DFT results

We ran rev-vdW-DF2 on tetragonal SnCuO2 (P4/nmm) and found that its density of electronic states g(E) within roughly 0.2 eV on either side of the Fermi level is 0.321 states/eV per atom. When orthorhombic Ag5CuGaSn (Pmm2) is calculated with GGA-PBE, the calculated band gap is 0.0 eV. When rhombohedral InAlO3 (R32) is calculated with GGA-PBEsol, the electron effective mass m* is 0.26 m_e. When orthorhombic NiCdZn2O4 (Amm2) is calculated with PET-OMat-S (machine-learned potential), the lowest zone-center optical phonon frequency (negative if imaginary) is 42.02 cm^-1. We ran HSE06@PBE on orthorhombic InGaAlP3 (Imm2) and found that its calculated band gap is 2.2 eV. When trigonal CaCd2P2 (P-3m1) (-0.8% uniaxial strain parallel to [11-20]) is calculated with GGA-PBEsol, the lowest zone-center optical phonon frequency (negative if imaginary) is 76.97 cm^-1. When orthorhombic Li2PdO2 (Immm) (-2.25% uniaxial strain parallel to [010]) is calculated with GW (G0W0@PBEsol), the calculated band gap is 2.9 eV. We ran PBEsol+D3 on K2CdF2Cl2 (P4/mmm) and found that its calculated lowest direct band-gap energy E_dir is 4.028 eV. We ran PW91 on trigonal Ge3Si (P3m1) ((0001)-plane biaxial strain: -3%) (remark: doubtful: the gap is so narrow that the bands may be crossed or inverted) and found that its calculated band gap is 0.1 eV. When orthorhombic ZrSi2O6 (C222) (-3% [010] uniaxial strain, lateral dimensions fixed) is calculated with GGA-PBEsol, the calculated lowest direct band-gap energy E_dir is 5.308 eV. We ran r2SCAN meta-GGA on hexagonal Nb5C6 (P63/mcm) (keeping the Nb5N6 lattice) and found that its calculated band gap is 0.0 eV. Experimentally, Ge2N2O (Cmc21) has a volume of 13.68 Å³/atom (diffraction). When orthorhombic Ge2N2O (Cmc21) is calculated with MACE-MPA-0+D3(BJ) (machine-learned potential), the cell volume per atom is 14 Å³/atom. We ran SCAN on tetragonal MgAl2ZrO6 (P4/mmm) and found that its electron effective mass m* is 0.71 m_e. When trigonal CaH12O6I2 (P321) is calculated with SevenNet-l3i5 (machine-learned potential), the formation energy is -1.1 eV/atom. When a free-standing 2D crystal of GeTe is calculated with RPBE, the electron affinity is 3.3 eV. We ran DFT-LDA on hexagonal WReS4 (P-6m2) (remark: doubtful: it includes the strain energy of another functional's geometry) and found that its formation energy is -0.7 eV/atom.